DFT (r2SCAN) run on tetragonal HfZrNbN3 (space group I4mm), biaxially strained by +3% in the (001) plane finished: volume = 12.0 Å³ per atom
PET-MAD-S 1.6 (machine-learned potential) run on Mg3Al2N4 (space group C2/c), +1.5% uniaxial strain along [001] finished: volume = 10.9 Å³ per atom
non-SCC DFTB (tight binding) run on cubic silica (space group Fd-3m), +2.4% axial strain in the [001] direction finished: volume = 16.3 Å³ per atom; vs observed: unstrained SiO2 (Fd-3m): volume 15.04 Å³/atom (diffraction)
PET-MAD-S 1.6 (machine-learned potential) run on trigonal In5AlAs6 (space group P3m1) finished: volume = 27.5 Å³ per atom
PET-MAD-S 1.6 (machine-learned potential) run on hexagonal Na5LiSe6 (space group P-62m), under an applied pressure of 4.5 GPa finished: volume = 21.9 Å³ per atom
PET-OMat-S (machine-learned potential) run on tetragonal BST50 (space group P4/mmm), P4/mmm ordered phase, 67% dissimilar pairs (remark: doubtful: the cells may differ in a second way, such as a distortion that only some of them made, so their differences needn't come from the stated change) finished: volume = 12.7 Å³ per atom
DFT (PBEsol) run on trigonal CoNiCu (space group P3m1) finished: volume = 10.7 Å³ per atom
DFT (PBEsol) run on monoclinic TaTi3Zn2Si2 (space group C2/m) finished: volume = 14.6 Å³ per atom